Calculated properties

Compound  Space group  System  Method  V/N [A^3/atom]  measured
Sc2TiO  Cmmm  -  PBEsol  15.8  -
PtTiCaSrO6  I-4, No. 82  -  r2SCAN0  11.5  -
ZnAg  P4/nmm  -  vdW-DF3-opt1  15.4  ZnAg (Pm-3m): volume 15.72 Å³/atom (diffraction)
In2S3  Pbcn  -  PBEsol  21.2  In2S3 (R-3c): volume 21.83 Å³/atom (diffraction)
ZrLu2N3  P-3m1, No. 164  -  HSE06  12.8  -
LaSe2  C2/m, No. 12  -  PET-OMAD-S (machine-learned potential)  28.9  -
Al3NiCuIrZr3  P-6, No. 174  -  HSE06  16.5  -
L12 SnPd3  Pm-3m, No. 221  +2.4% isotropic strain within the (001) plane  r2SCAN  16.3  unstrained SnPd3 (Pm-3m): volume 15.61 Å³/atom (diffraction)